Calculated properties

Ni2BO4 [Pnma]
functional: r²SCAN+U
mean atomic volume: 9 Å³/atom

LiCoBr2F [P2_1/m, no. 11]
functional: r²SCAN+U
mean atomic volume: 19 Å³/atom

AuSn2SiAs3 [P1, no. 1]
functional: r²SCAN+rVV10
mean atomic volume: 23 Å³/atom

Ni2MnGeO6 [R3, no. 146]
functional: r²SCAN+U
mean atomic volume: 10 Å³/atom

SrLaFe2HO5 [P4/mmm, no. 123]
functional: r²SCAN+U
mean atomic volume: 12 Å³/atom

Lu5Cu3O12 [Pc, no. 7]
functional: r²SCAN+U
mean atomic volume: 12 Å³/atom

HfO(C2O4) [C2/c, no. 15]
functional: r²SCAN+rVV10
mean atomic volume: 12 Å³/atom

BeAl2Sn2N4 [Pmc2_1, no. 26]
functional: r²SCAN+rVV10
mean atomic volume: 13 Å³/atom

Ti3O5 [C2/c, no. 15]
functional: HSE
mean atomic volume: 13 Å³/atom
lab value: volume = 10.68 Å³/atom (300 K, diffraction)

NbMoMn3P5 [Pnnm, no. 58]
functional: r²SCAN+rVV10
mean atomic volume: 14 Å³/atom

Mg4CdZnNiO7 [R3m, no. 160]
functional: r²SCAN+U
mean atomic volume: 10 Å³/atom

Ba2Ag4O3 [C2/m, no. 12]
functional: r²SCAN
mean atomic volume: 18 Å³/atom

LiAgGeO2 [P2_1/c, no. 14]
functional: r²SCAN
mean atomic volume: 13 Å³/atom

SnMo2O6 [P2_1/c, no. 14]
functional: r²SCAN+U+rVV10
mean atomic volume: 12 Å³/atom

β-B2O3 [Cmc2_1, no. 36]
functional: r²SCANh
mean atomic volume: 7 Å³/atom
lab value: B2O3 (P3121): volume = 9.05 Å³/atom (diffraction)

CaMn2As2 [I4/mmm, no. 139]
functional: r²SCAN
mean atomic volume: 20 Å³/atom

Ir3V2O10 [P4_2/mnm, no. 136]
functional: r²SCAN
mean atomic volume: 10 Å³/atom

BiSc2Se5 [C2/m]
functional: r²SCAN+rVV10
mean atomic volume: 28 Å³/atom

NaBa2B17C [Cm, no. 8]
functional: r²SCAN
mean atomic volume: 11 Å³/atom

SrBe3O4 [P-62c, no. 190]
functional: r²SCANh
mean atomic volume: 10 Å³/atom
lab value: volume = 10.21 Å³/atom (diffraction)

ZrTa2O7 [Cm, no. 8]
functional: r²SCAN
mean atomic volume: 14 Å³/atom

Bi2NiO5 [P2_1/c, no. 14]
functional: r²SCAN+U+rVV10
mean atomic volume: 13 Å³/atom

Na2W4O13 [P-1, no. 2]
functional: r²SCAN
mean atomic volume: 15 Å³/atom

α-RbN3, no spin
functional: r²SCAN
mean atomic volume: 19 Å³/atom